PBE+D3(BJ) run on triclinic In4P3Cl3 [P-1], biaxial ε∥ = -1%, (001) plane finished: N(E) within ~0.2 eV of EF = 0.340 states/eV per atom, strain-induced change in total energy = 1.119 meV/atom, half-trace of the in-plane stress tensor (compression negative) = -0.720 GPa
PBE run on monoclinic Y2HfTiO7 [C2/m], ordered C2/m structure with 100% unlike-atom pairs finished: calculated energy band gap = 4.19 eV
r2SCAN run on BaSr2Cr6O12 [P-6] finished: total magnetic moment per atom = 0.86 μ_B/atom
rev-vdW-DF2 run on trigonal MgGe2SnTe5 [P3m1], -1.5% strain applied along the [0001] axis finished: N(E) within ~0.2 eV of EF = 0.583 states/eV per atom, strain-induced change in total energy = 0.642 meV/atom, tension-positive uniaxial stress = -0.552 GPa
MACE-MPA-0 (machine-learned potential) run on PbHgSe2 [R-3m], at 6 GPa finished: V/N = 24.5 Å³ per atom
PBE+D3(BJ)+U run on orthorhombic ZnSiN2 [Pna21], +1% biaxial strain in the (001) plane finished: hole effective mass (harmonic mean over directions) = 1.176 m_0, strain-induced change in total energy = 2.738 meV/atom, half-trace of the in-plane stress tensor (compression negative) = 4.523 GPa
PBE run on B27 FeB finished: total magnetic moment per atom = 0.58 μ_B/atom [experimental value: saturation moment per atom 0.56 μB (FeB type, bulk magnetic measurements)]
PBE+SOC run on CuAu-ordered GaP0.5As0.5 finished: calculated smallest valence-to-conduction band gap at the same k-point = 0.740 eV [experimental value: GaP0.5As0.5 (alloy, F-43m): smallest direct gap 2.04 eV (polycrystal, 1e+17 carriers per cm³, 300 K, electroreflectance)]
LDA run on monoclinic ordered Ge1.5Si1.5N4 [C2], -2.4% strain applied along the [001] axis finished: strain-induced change in total energy = 3.759 meV/atom, tension-positive uniaxial stress = -4.787 GPa
PET-MAD-S 1.6 (machine-learned potential) run on orthorhombic Na2AuP [Cmcm], +0.5% strain applied along the [001] axis finished: lowest q = 0 optical phonon frequency ν_opt (minus sign if imaginary) = 55.82 cm⁻¹
optB88-vdW run on rock-salt ScN [Fm-3m], +1.5% uniaxial strain along [001] finished: calculated energy band gap = 0.00 eV [experimental value: unstrained ScN (rock salt, Fm-3m): band gap 1.2 eV (ARPES)]
r2SCAN run on monoclinic WTi3O8 [C2/m] finished: V/N = 10.7 Å³ per atom